DFT results

With rigid-ion Morse (force field), we obtain for CaO9Sr2Ti3 (space group #65) (-1% uniaxial strain along [010]) a volume of 11.8 Å³/atom.
Calculations on Mo2PSe2 (space group R-3m) with r2SCAN+rVV10 yield a volume of 19.0 Å³/atom.
Calculations on hafnium diselenide (HfSe2) (space group #194) with PBE+D3(BJ) yield a volume of 24.2 Å³/atom.
Calculations on ordered In0.5Sc0.5N (space group #8) with r2SCAN yield a volume of 14.9 Å³/atom.
With MACE-MPA-0 (machine-learned potential), we obtain for AlGaIn2P4 (space group #160) a volume of 23.7 Å³/atom.
Calculations on trigonal tellurium (space group #154) (+0.8% uniaxial strain along [11-20]) with PBEsol yield a volume of 31.8 Å³/atom. As measured, unstrained Te (P3121) has a volume of 34.00 Å³/atom (diffraction).
With SevenNet-0 (machine-learned potential), we obtain for LiO4Ti3 (space group #65) (at 5 GPa) a volume of 9.1 Å³/atom.
With rev-vdW-DF2, we obtain for AsB2N (space group #187) a volume of 14.6 Å³/atom.
Calculations on CuLaSTe (space group #14) (+1.5% biaxial strain in the (010) plane) with CHGNet 0.3.0 (machine-learned potential) yield a volume of 24.2 Å³/atom. In experiments on unstrained CuLaSTe (P21/c), the volume is 23.46 Å³/atom (153 K, diffraction).
With PBEsol, we obtain for simple cubic antimony (remark: doubtful) a volume of 28.7 Å³/atom. Experimentally, Sb (Pm-3m) has a volume of 31.55 Å³/atom (diffraction).
With PBEsol, we obtain for Ge2NiPd2Ti (space group #187) a volume of 14.2 Å³/atom.
Calculations on Al2HfO6Sr (space group #44) (-4.5% uniaxial strain along [100]) with PBE yield a volume of 10.4 Å³/atom.